Simulation summary

[LAK] HfZrCTe (P-3m1, trigonal): mean density of states in a window of roughly ±0.4 eV centred on EF = 0.242 states/eV per atom
[HSE12s] TiAuAl(11-20) slab (P6_3/mmc, hexagonal), film 4.4 angstroms in thickness: work function = 4.66 eV
[HSE] In2SnS(110) slab (I-42d, tetragonal), film 8.8 angstroms in thickness: VBM depth below vacuum = 4.85 eV
[GGA-PBEsol] φ-Mn3Al10: E_f = -0.25 eV atom⁻¹
[GGA-PBEsol] Cs4Cu2SbBi (Amm2, orthorhombic), Zn_Cu center, 1 out of 8 (remark: doubtful: the moment doesn't fit the electron count, so bands are partly filled on this k-mesh): total spin moment per cell = 0.750 μB, maximum atom-resolved spin moment = 0.063 μB
[LDA] ordered ZnS0.25Se0.75 (P3m1, trigonal), neutral Cu_i center, 32-atom simulation cell (remark: doubtful: the moment doesn't fit the electron count, so bands are partly filled on this k-mesh): total spin moment per cell = 0.667 μB, maximum atom-resolved spin moment = 0.191 μB
[r2SCAN+D3(BJ)] Ru2RhAl3 (P4/mmm), (110) surface, 6.3 Å film: mean density of states in a window of roughly ±0.2 eV centred on EF = 0.665 states/eV per atom
[PET-OMat-S (machine-learned potential)] BaSrTl2I6 (R3): Voigt–Reuss–Hill shear modulus = 3.53 GPa, Young's modulus E in the Hill approximation = 9.71 GPa, elastic stiffness c11 = 17.98 GPa, elastic stiffness c12 = 11.76 GPa, elastic stiffness c13 = 10.66 GPa, elastic stiffness c33 = 14.68 GPa
[MS1] HfAuAl(11-20) slab (P-6m2, hexagonal), film 8.8 angstroms in thickness: calculated E_gap = 0.00 eV
[r2SCAN+SOC] TaNbC2 (R3m), (11-20) surface, 6.2 Å film: mean density of states in a window of roughly ±0.2 eV centred on EF = 0.371 states/eV per atom
[r2SCAN+D3(BJ)] Sn2SSe3 (P2/m): mean layer spacing = 6.161 Å
[rVV10] PtSSe (C2/m, monoclinic), As_Se center (site 1 of 2), 1 out of 8 (remark: doubtful: it relaxed to a cell whose proportions differ from the given one's by over 8%): mean density of states in a window of roughly ±0.4 eV centred on EF = 0.221 states/eV per atom
[HSE] Na2Fe2OSe2(100) slab (I4/mmm, tetragonal), film 10.0 angstroms in thickness: work function = 3.63 eV
[GGA-PBEsol] EuCo2P2 (I4/mmm, tetragonal): mean density of states in a window of roughly ±0.2 eV centred on EF = 1.092 states/eV per atom, spin polarization ratio near the Fermi energy = 62.40 %, maximum atom-resolved spin moment = 6.582 μB
[GGA-PBEsol] B2 PdCu, Cd_Cu center, 1 out of 16: substitution energy = -0.52 eV
[GAM] YRh2Zn3 (P6/mmm, hexagonal): mean density of states in a window of roughly ±0.4 eV centred on EF = 0.686 states/eV per atom
[MACE-MPA-0 (machine-learned potential)] CaPbTeS (P4/mmm, tetragonal): elastic stiffness c44 = 16.13 GPa, mixing energy relative to CaPbTe2 and CaPbS2 in the P4/mmm structure = 96.01 meV per atom, Voigt-Reuss-Hill Poisson ratio ν_VRH = 0.279, polycrystalline longitudinal sound velocity = 3.682 km s⁻¹, polycrystalline transverse sound velocity = 2.040 km s⁻¹, elastic Debye temperature θD = 217.1 K
[LDA] Co7Cu(100) slab (Imm2, orthorhombic), film 6.1 angstroms in thickness (remark: doubtful: it includes the strain energy of another functional's geometry): surface energy σ = 3.46 J/m^2
[PET-OMAD-S (machine-learned potential)] V4Cr (R-3m, rhombohedral), neutral Va_Cr center, V-rich environment, 35 atoms per supercell: energy of formation = 2.26 eV
[r²SCAN] Rh4CuNi3Al4 (Amm2): mean density of states in a window of roughly ±0.4 eV centred on EF = 0.609 states/eV per atom, mixing energy relative to RhCuAl and RhNiAl in the Fmmm structure = 10.43 meV per atom
[r2SCAN+SOC] YAuSi(11-20) slab (P-6m2, hexagonal), film 4.3 angstroms in thickness: mean density of states in a window of roughly ±0.2 eV centred on EF = 0.832 states/eV per atom
[r²SCAN] Ca3Pt2Ga9 (C2/m, monoclinic), neutral Va_Ca center (12-fold site), 28-atom simulation cell: mean density of states in a window of roughly ±0.4 eV centred on EF = 0.301 states/eV per atom
[r2SCAN+D4] Ag8Al(100) slab (I4/mmm, tetragonal), film 17.1 angstroms in thickness (remark: doubtful: it includes the strain energy of another functional's geometry): surface energy σ = 1.28 J/m^2
[DD-r2SCANH] beta-cristobalite silica (I-42d, tetragonal), Nb_Si center, 1 out of 16: calculated energy of the lowest unoccupied state relative to the highest occupied state = 5.747 eV, total spin moment per cell = 1 μB, maximum atom-resolved spin moment = 0.550 μB
[r²SCAN] NaSr3Sb2H(100) slab (Immm, orthorhombic), film 7.1 angstroms in thickness: work function = 3.30 eV
[LDA] Sn2ZnO3 (Pmmn, orthorhombic), 2D slab, 2 monolayers: cleaving energy = 0.27 J/m^2
[r²SCAN] Mn5O8 (R-3m, rhombohedral): mean density of states in a window of roughly ±0.4 eV centred on EF = 0.406 states/eV per atom, spin polarization ratio near the Fermi energy = -20.31 %, maximum atom-resolved spin moment = 4.262 μB; vs measured: Mn5O8 (C2/m): ordered moment 2.4 μB (for Mn, 9 K, neutron powder diffraction)
[SCAN+rVV10] CsLiMgS2(100) slab (I-4m2, tetragonal), film 4.2 angstroms in thickness (remark: doubtful: it includes the strain energy of another functional's geometry): surface energy σ = 0.53 J/m^2
[WC] La3TiPd12 (P4/mmm), Hf substituting for La (site 1 of 2), 1 in 6 (remark: doubtful: it includes the strain energy of another functional's geometry): substitution energy = -0.45 eV
[r²SCAN] Zr2Nb2Pd (I4/mmm, tetragonal), neutral Va_Pd center, 25-atom simulation cell: average outward movement of the atoms coordinating the defect site = -0.039 Å, maximum atomic displacement in the host lattice = 0.052 Å
[HSE] Pd13Te3 (Fd-3m) (remark: doubtful: it includes the strain energy of another functional's geometry): E_f = -0.40 eV atom⁻¹
[mTASK] Hf4SSe5Te2 (P3m1, trigonal), neutral Va_Hf center (site 2 of 4), 36-atom simulation cell: mean density of states in a window of roughly ±0.4 eV centred on EF = 0.085 states/eV per atom